## WMoS<sub>4</sub>, 2D sheet
HSEsol results
calculated band gap E<sub>g</sub>: 2.41 eV

## Mg<sub>2</sub>H<sub>2</sub>O<sub>3</sub>, 2D sheet, biaxial in-plane strain ε = +0.75%
HSE06@PBE results
calculated band gap E<sub>g</sub>: 4.25 eV

## BiSbSe<sub>2</sub>Te, 2D sheet, biaxial in-plane strain ε = +2.25%
HSE06@PBE results
calculated band gap E<sub>g</sub>: 1.21 eV

## orthorhombic Sb<sub>2</sub>WO<sub>6</sub> (space group No. 41)
LDA results
calculated band gap E<sub>g</sub>: 1.04 eV
experiment: Sb2WO6 (P-1): band gap 2.38 eV (nanostructure, UV-vis absorption edge of a suspension)

## 10H-ZnS (space group P63mc)
PBEsol results
calculated band gap E<sub>g</sub>: 1.90 eV
experiment: ZnS (zinc-blende, F-43m): band gap 3.67 eV (298 K, direct, optical absorption)

## cubic BaGd (space group No. 221), (001)-plane biaxial strain: +2%, cell clamped out of plane
r²SCAN results
calculated band gap E<sub>g</sub>: 0.00 eV

## tetragonal MgPb<sub>2</sub>Zn<sub>3</sub>S<sub>6</sub> (space group No. 123)
LDA results
calculated band gap E<sub>g</sub>: 0.00 eV

## rhombohedral CuBiSe<sub>2</sub> (space group No. 160)
LDA results
calculated band gap E<sub>g</sub>: 0.00 eV

## h-BN (space group P63/mmc)
HSEsol results
calculated band gap E<sub>g</sub>: 4.77 eV
experiment: band gap 6.4 eV (hexagonal, approximate)

## tetragonal CoNiIn<sub>2</sub> (space group No. 123), (001) plane strained biaxially by -2.4%
r²SCAN results
calculated band gap E<sub>g</sub>: 0.00 eV

## trigonal CaH<sub>12</sub>O<sub>6</sub>I<sub>2</sub> (space group No. 150), constrained to the CaH<sub>12</sub>O<sub>6</sub>Br<sub>2</sub> lattice
LDA results
calculated band gap E<sub>g</sub>: 4.25 eV

## orthorhombic Co<sub>3</sub>GeSi<sub>2</sub> (space group No. 65), (010) plane strained biaxially by -2%
vdW-DF results
calculated band gap E<sub>g</sub>: 0.00 eV

## CdZnO2 (space group R3m), on the lattice of MgZnO2
r²SCAN results
calculated band gap E<sub>g</sub>: 0.33 eV

## rhombohedral MnZnPBr (space group No. 160)
LDA results
calculated band gap E<sub>g</sub>: 0.00 eV

## NiCuAl (space group F-43m), on the lattice of PtCuAl
RPBE results
calculated band gap E<sub>g</sub>: 0.00 eV

## LiIO3 (space group P63)
PBE+D2 results
calculated band gap E<sub>g</sub>: 3.65 eV
experiment: band gap 4.37 eV (room-temperature experimental gap)